Simulation summary

With LDA, we obtain for NiAgAl4 (space group P4/mmm) a lowest zone-centre optic mode frequency (negative when imaginary) of 138.3 cm^-1.
Calculations on Ag₂ZnSiSSe₃ (space group Cm) with PBEsol yield an average electron effective mass of 0.10 mₑ.
With PBEsol, we obtain for TiWCrC₃ (space group P3m1) a lowest zone-centre optic mode frequency (negative when imaginary) of 106.5 cm^-1.
With HISS, we obtain for Y3Si2 (space group P4/mbm) a density of electronic states g(E) within roughly 0.2 eV on either side of the Fermi level of 0.730 states/eV per atom.
With PET-OMat-S+D3(BJ) (machine-learned potential), we obtain for ZrVBr₆ (space group P3̄1m) a c44 of 0.85 GPa, a largest normal-mode wavenumber at the simulation cell's Brillouin-zone center of 274.6 cm^-1 and a Hill-averaged Poisson ratio of 0.330.
With vdW-DF3-opt1, we obtain for NiAs-type titanium arsenide (space group P6₃/mmc) (external pressure of 6 GPa) a volume per atom of 17 Å³/atom.
With r2SCAN, we obtain for CsRb₂InBr₃Cl (space group Pm) a formation energy per atom of -1.8 eV/atom.
Calculations on TiCr5 (space group C2/m) (on the lattice of TiV5) with r2SCAN (remark: without LO-TO splitting) yield a maximum zone-center phonon frequency (no LO-TO splitting) of 282 cm^-1.
Calculations on AgCu₂Al (space group I4/mmm) with HSE06 yield a lowest zone-centre optic mode frequency (negative when imaginary) of 129.9 cm^-1.
Calculations on monoclinic zinc molybdate (+3% [001] uniaxial strain) with HSE06 yield a volume per atom of 11 Å³/atom. Measurements on unstrained ZnMoO4 (P-1) find a volume of 14.27 Å³/atom (diffraction).
With PBEsol, we obtain for VMoWS4 (space group Cm) (remark: not the ground state) a formation energy per atom of -0.8 eV/atom.
Calculations on V4WOs (space group Cmmm) with PBEsol yield a bulk modulus B0 of 261 GPa.